Formula; Space group; Case; Method; Remark; Mean atomic volume [Å³ per atom]; observed
ordered Sn0.25Si0.25Ge0.5; Pmm2; -; HSE06; -; 24.9; -
InGa3P3As; Amm2; -0.5% uniaxial strain along [001]; HSE06; -; 22.3; -
ordered Ge0.5Si2.5C; Pmm2; -; HISS; -; 14.6; -
Al2PSb; Pmc21; at 2 GPa; WC; -; 23.7; -
HfSn2S6; R-3; -; r2SCAN+D3(BJ); -; 23.1; -
NiPt2W; I4/mmm; -; GGA-PBEsol; -; 13.9; -
wurtzite boron antimonide; -; -; LDA; -; 17.2; -
F5InTi; Imm2; -; r2SCAN+SOC; -; 19.1; -
In2Te; R-3m; at 4 GPa; HSE06; -; 27.8; -
Cd2S3SeSi; P1; -; r²SCAN; -; 24.1; -
tellurium trioxide; R-3c; +1.5% uniaxial deformation along [0001]; GGA-PBEsol; -; 11.7; unstrained TeO3 (R-3c): volume 11.27 Å³/atom (diffraction)
Ge4S3SeTe4; P3m1; -; BEEF-vdW; -; 26.6; -
strontium carbonate; R3m; +0.75% uniaxial deformation along [0001]; GGA-PBEsol; -; 12.7; unstrained SrCO3 (Pnma): volume 12.95 Å³/atom (diffraction)
TiRh5; Cmmm; -; r²SCAN; -; 13.9; -
Hf2Zn2Sn; Cmmm; -; HSE03; -; 18.7; -
CoNiSi2Zr; I-4m2; -2% uniaxial deformation along [001]; PET-OMat-S (machine-learned potential); -; 13.6; -
Co2CuGe4MnSc2; C222; -; MACE-MPA-0 (machine-learned potential); -; 15.4; -
plattnerite (lead dioxide); -; -1.5% uniaxial deformation along [100]; r2SCAN+rVV10; doubtful: the cells may differ in a second way, such as a distortion that only some of them made, so their differences needn't come from the stated change; 14.1; unstrained PbO2 (P42/mnm): volume 13.87 Å³/atom (diffraction)
Cd3Mg2STe4; R3m; -; r²SCAN; -; 32.4; -
ordered In2S0.5Se0.5; C2/m; -; r²SCAN; -; 26.5; -
Au2CsRbSe4Te2; C2; -0.5% uniaxial deformation along [100]; PET-OMat-S+D3(BJ) (machine-learned potential); -; 31.4; -
Al3PtTa2; P3m1; -; r²SCAN; -; 16.4; -
C5Si2TiW2; P3m1; -; SCAN+rVV10; -; 11.8; -
Ir7NiTa4; C2/m; +2% isotropic strain within the (001) plane; r²SCAN; -; 15.3; -
GaPd2Cu; Fm-3m; -; MACE-MPA-0 (machine-learned potential); -; 14.1; -
Mo2Si8TaW; Pmmm; -; GGA-PBEsol; -; 13.6; -
LuMo2Si2; I4/mmm; -; HSE06; -; 17.0; -
Cd6ZnTe7; R3m; -; r²SCAN; -; 34.3; -
GaAlNP; R3m; +0.5% biaxial strain in the (0001) plane; GGA-PBEsol; -; 15.6; -
Ga4AsBi3; I-42m; -; r2SCAN-L; -; 29.9; -
Hf4N2SZn; P-6m2; -; GGA-PBEsol; -; 14.6; -
Al2Sr; I4_1/amd; -; vdW-DF-C09; -; 26.9; -